First-principles data

r²SCAN gives Ga2YLaO6 (Pmc21) an elastic constant (C11) of 288 GPa, an elastic constant (C12) of 145 GPa, an elastic constant (C13) of 136 GPa, an elastic constant (C22) of 324 GPa, an elastic constant (C23) of 130 GPa and an elastic constant (C33) of 276 GPa.

r2SCAN with spin–orbit coupling predicts that Ge4SeS3 (P-1) (remark: The undoped crystal's own electrons and holes change the coefficient by 10 μV/K or more up to 10¹⁸ per cm³ at 900 K, and the second set's often at heavier doping and lower temperature too. Those values hang on the gap, and on giving electrons and holes the same relaxation time. r2SCAN usually makes a gap too narrow. HSE06 gives these bands a gap of 1.60 eV) has a undoped Seebeck coefficient (best conducting, 600 K) of -593 μV/K, a undoped Seebeck coefficient (best conducting, 900 K) of -427 μV/K, a undoped Seebeck coefficient (second, 600 K) of -614 μV/K, a undoped Seebeck coefficient (second, 900 K) of -450 μV/K, a undoped Seebeck coefficient (third, 600 K) of -388 μV/K and a undoped Seebeck coefficient (third, 900 K) of -166 μV/K.

r²SCAN gives La2MgSiO6 (R-3) (at 600 K) a lattice thermal conductivity (a) of 2.9 W/(m K), a lattice thermal conductivity (b) of 2.9 W/(m K) and a lattice thermal conductivity (c) of 3.4 W/(m K).

r²SCAN gives MoCaSr2O6 (Fm-3m) a volume of 14.0 Å³/atom. Experiment gives MoCaSr2O6 (P21/c) a volume of 13.79 Å³/atom (diffraction).

r2SCAN and r2SCAN+rVV10 predicts that Sr3BiN (Pm-3m) has a static dielectric constant of 27.9.

r2SCAN+U gives CrBiTeO6 (P-31c) an energy above hull of 0.0 meV/atom, a density of 6.95 g/cm³ and a formation energy with spin-orbit coupling of -1.581 eV/atom.

r2SCAN with spin–orbit coupling gives hole-type charge carriers in normal spinel ZnLi2Cl4 a highest power factor over relaxation time (300 K) of 23 ×10¹⁰ W/(m K² s), a highest power factor over relaxation time (600 K) of 38 ×10¹⁰ W/(m K² s) and a highest power factor over relaxation time (900 K) of 46 ×10¹⁰ W/(m K² s).

r²SCAN gives CuY3GeSe7 (P63) a vibrational free energy (50 K) of 26 meV/atom, a vibrational free energy (100 K) of 21 meV/atom, a vibrational free energy (200 K) of -1 meV/atom, a vibrational free energy (298 K) of -35 meV/atom, a vibrational free energy (600 K) of -181 meV/atom and a vibrational free energy (1000 K) of -435 meV/atom.

r²SCAN predicts that Sr2CN2Cl2 (C2/m) (calculated at 300 K) has a cubic forces at classical thermal displacements percent of harmonic of 17, a four phonon percent of heat carrying phonons scattering of 12 and a tunnelling percent of conductivity of 3.

r2SCAN with spin–orbit coupling predicts that hole-type charge carriers in Sr2SiS4 (P21/m) has a Seebeck coefficient at 600 K (doping 1e+18 per cm³) of 690 μV/K, a Seebeck coefficient at 600 K (doping 1e+19 per cm³) of 492 μV/K, a Seebeck coefficient at 600 K (doping 1e+20 per cm³) of 296 μV/K and a Seebeck coefficient at 600 K (doping 1e+21 per cm³) of 122 μV/K.

r²SCAN predicts that Sn2GeF6 (P-1) has a mean phonon frequency (Sn) of 116 cm-1, a mean phonon frequency (Ge) of 177 cm-1 and a mean phonon frequency (F) of 235 cm-1.

HSE predicts that Sn2KBr5 (I4/mcm) has an electronic permittivity of 4.66, a refractive index of 2.16, a birefringence of 0.272, a reflectance below the gap of 0.134 and an electronic polarisability of 32.3 Å³ per formula unit.

r²SCAN gives HoO2H2Cl (P21/m) (remark: 4f levels left out) a band gap's slope at 300 K (by vibrations at a fixed lattice) of -0.73 meV/K, a band gap's zero point shift (by vibrations at a fixed lattice) of -398 meV and a band gap's shift at 300 K (by vibrations at a fixed lattice) of -522 meV.

r²SCAN predicts that MoGdO4F (P21/c) has a net magnetic moment of 0.00 μB/atom.

r2SCAN+rVV10 gives C4H4CuN4O6 (Pmna) a mean phonon frequency (Cu) of 209 cm-1, a mean phonon frequency (C) of 863 cm-1, a mean phonon frequency (O) of 465 cm-1, a mean phonon frequency (N) of 843 cm-1 and a mean phonon frequency (H) of 1684 cm-1.

r2SCAN+U predicts that AlCrV2O6 (R3) (remark: without LO-TO splitting) has a highest zone-center phonon frequency of 702 cm-1.

r²SCAN predicts that GaMgF5 (C2221) has an electron Frohlich coupling of 3.53, an electron polaron binding of 223 meV, an electron polaron mass of 1.2 m_e, a hole Frohlich coupling of 16.7 and a mean longitudinal polar phonon of 60 meV.

r²SCAN gives PdCuTeO6 (C2/c) a highest mode slope of 3.9 cm-1/GPa, a highest mode Gruneisen parameter of 0.61, a least Gruneisen parameter of modes from 50 cm-1 of -0.32 and a bulk modulus of 104 GPa.

r2SCAN+U gives CrTiMoO6 (P42nm) (at 300 K) a frequency below which heat is carried (50%) of 94 cm-1 and a frequency below which heat is carried (90%) of 253 cm-1.

r2SCAN with spin–orbit coupling gives CB electrons in Ba3BO3P (P63/mmc) a Seebeck coefficient at 300 K (doping 1e+18 per cm³) of -561 μV/K, a Seebeck coefficient at 300 K (doping 1e+19 per cm³) of -364 μV/K, a Seebeck coefficient at 300 K (doping 1e+20 per cm³) of -176 μV/K and a Seebeck coefficient at 300 K (doping 1e+21 per cm³) of -62 μV/K.

HSE06 with spin–orbit coupling gives CB electrons in r-BS (R-3m) a Seebeck coefficient at 300 K (doping 1e+18 per cm³) of -639 μV/K, a Seebeck coefficient at 300 K (doping 1e+19 per cm³) of -441 μV/K, a Seebeck coefficient at 300 K (doping 1e+20 per cm³) of -249 μV/K and a Seebeck coefficient at 300 K (doping 1e+21 per cm³) of -83 μV/K.

r2SCAN with spin–orbit coupling predicts that CB electrons in YAM (Al2Y4O9) has a Seebeck coefficient at 900 K (doping 1e+18 per cm³) of -548 μV/K, a Seebeck coefficient at 900 K (doping 1e+19 per cm³) of -351 μV/K and a Seebeck coefficient at 900 K (doping 1e+20 per cm³) of -166 μV/K.

r²SCAN predicts that Cu2Y2O5 (Pnma) (calculated at 300 K) has a cubic forces at classical thermal displacements percent of harmonic of 18, a four phonon percent of heat carrying phonons scattering of 4 and a tunnelling percent of conductivity of 7.

r²SCAN predicts that LiNbO3-type TiMgO3 (R3c) has an electronic permittivity of 4.69, an ionic permittivity of 17.2, a refractive index of 2.17, a birefringence of 0.113, a reflectance below the gap of 0.136 and an electronic polarisability of 6.71 Å³ per formula unit. As measured, TiMgO3 (geikielite (hexagonal), R-3) has a refractive index of 2.19 (mean index).